{"formula": "Cu2ZnSiO4", "sg": "#164", "xc": "MACE-MPA-0 (machine-learned potential)", "remark": "without LO-TO splitting", "highest zone-center phonon [cm-1]": 665}
{"formula": "VNi2", "sg": "I4/mmm", "xc": "PET-OMat-S (machine-learned potential)", "remark": "without LO-TO splitting", "highest zone-center phonon [cm-1]": 268}
{"formula": "wurtzite AlSb", "sg": "#186", "xc": "PBEsol", "remark": "without LO-TO splitting", "highest zone-center phonon [cm-1]": 320, "lab value": "AlSb (F-43m): highest zone-centre phonon 319 cm⁻¹ (infrared reststrahlen reflectivity)"}
{"formula": "Sr2BN2Cl", "sg": "#166", "xc": "PBEsol", "remark": "without LO-TO splitting", "highest zone-center phonon [cm-1]": 1736}
{"formula": "B3InP4", "sg": "#115", "xc": "PBEsol", "remark": "without LO-TO splitting", "highest zone-center phonon [cm-1]": 728}
{"formula": "Sn3SiC4", "sg": "#215", "case": "+0.8% biaxial strain parallel to (001)", "xc": "LDA", "remark": "without LO-TO splitting", "highest zone-center phonon [cm-1]": 697}
{"formula": "zirconium tungsten carbide (ZrWC2)", "sg": "#187", "xc": "PET-OMat-S (machine-learned potential)", "remark": "without LO-TO splitting", "highest zone-center phonon [cm-1]": 728}
{"formula": "WMoSe2Te2", "sg": "#156", "case": "+2.25% biaxial strain parallel to (0001)", "xc": "rVV10", "remark": "without LO-TO splitting", "highest zone-center phonon [cm-1]": 308}
{"formula": "tantalum niobium nitride (TaNbN2)", "sg": "#156", "xc": "SevenNet-0 (machine-learned potential)", "remark": "without LO-TO splitting", "highest zone-center phonon [cm-1]": 641}
{"formula": "Sr3Si2As4", "sg": "#15", "xc": "PBEsol", "remark": "without LO-TO splitting", "highest zone-center phonon [cm-1]": 464}
{"formula": "lanthanum titanium iron oxide (La2TiFeO6)", "sg": "#123", "xc": "PET-OMat-S (machine-learned potential)", "remark": "without LO-TO splitting", "highest zone-center phonon [cm-1]": 665}
{"formula": "WSeTe", "case": "two-dimensional structure, under an in-plane biaxial strain of +3%", "xc": "PBE", "remark": "without LO-TO splitting", "highest zone-center phonon [cm-1]": 264}
{"formula": "beta-Y2Si2O7", "sg": "C2/m", "xc": "r²SCAN+D3(BJ)", "remark": "without LO-TO splitting", "highest zone-center phonon [cm-1]": 1088}
{"formula": "CuCoAl2 intermetallic", "sg": "#123", "xc": "SevenNet-l3i5 (machine-learned potential)", "remark": "doubtful: it relaxed to a cell whose proportions differ from the given one's by over 8%; without LO-TO splitting", "highest zone-center phonon [cm-1]": 320}
{"formula": "scandium indium nitride (ScInN2)", "sg": "#123", "case": "uniaxial strain ∥ [001]: +2%", "xc": "PBE+D3(BJ)-ATM", "remark": "without LO-TO splitting", "highest zone-center phonon [cm-1]": 476}
{"formula": "magnesium zinc oxide (Mg3ZnO4)", "sg": "#123", "xc": "PBE", "remark": "without LO-TO splitting", "highest zone-center phonon [cm-1]": 591}
{"formula": "HfTi2RuO8", "sg": "Pm", "xc": "MACE-MPA-0 (machine-learned potential)", "remark": "without LO-TO splitting", "highest zone-center phonon [cm-1]": 729}
{"formula": "LaCrAsS", "sg": "P4/nmm", "xc": "PET-OMat-S (machine-learned potential)", "remark": "without LO-TO splitting", "highest zone-center phonon [cm-1]": 298}
{"formula": "cubic RbCdF3", "sg": "#221", "case": "applied [001]–[110] shear of +0.75%", "xc": "PBEsol", "remark": "without LO-TO splitting", "highest zone-center phonon [cm-1]": 419}
{"formula": "YPtBi intermetallic", "sg": "#216", "case": "uniaxial ε_[111] = +2%, ε_⊥ = 0", "xc": "PET-MAD-S 1.6+D3(BJ) (machine-learned potential)", "remark": "without LO-TO splitting", "highest zone-center phonon [cm-1]": 156}
{"formula": "Cs2TlLaCl6", "sg": "Fm-3m", "xc": "PET-MAD-S 1.6 (machine-learned potential)", "remark": "without LO-TO splitting", "highest zone-center phonon [cm-1]": 272}
{"formula": "SnSi3Ge4", "sg": "I-42m", "xc": "GFN1-xTB (tight binding)", "remark": "without LO-TO splitting", "highest zone-center phonon [cm-1]": 353}
{"formula": "In4Se3S", "sg": "#156", "xc": "PBE+D3(BJ)", "remark": "without LO-TO splitting", "highest zone-center phonon [cm-1]": 258}
{"formula": "Zn2Cl3Br", "sg": "P-6m2", "xc": "PBEsol", "remark": "without LO-TO splitting", "highest zone-center phonon [cm-1]": 300}